DFT results

Crystal	Symmetry	Case	Theory	Result	expt.
monoclinic Al7P6As	Cm	-	PET-MAD-S 1.6 (machine-learned potential)	θ_D from elastic constants 512.7 K	-
orthorhombic PtNi3Si4	Cmmm	-	LAK	D(E) averaged from about 0.2 eV below to about 0.2 eV above E_F 0.276 states/eV per atom	-
rock-salt RbBr	Fm-3m	-3% uniaxial strain along [001]	LDA	computed bandgap 3.92 eV	unstrained RbBr (Fm-3m): band gap 7.5 eV (at an uncertain temperature)
orthorhombic MgCd2ZnSe4	Amm2	under uniaxial strain of -1.2% in the [100] direction	PBEsol	a 4.144 Å; cell length b 8.409 Å; c 11.96 Å; D_calc 5.023 g/cm^3; mean distance to the closest neighbouring atom 2.519 Å; shortest Cd–X distance (X in the first shell) 2.611 Å	-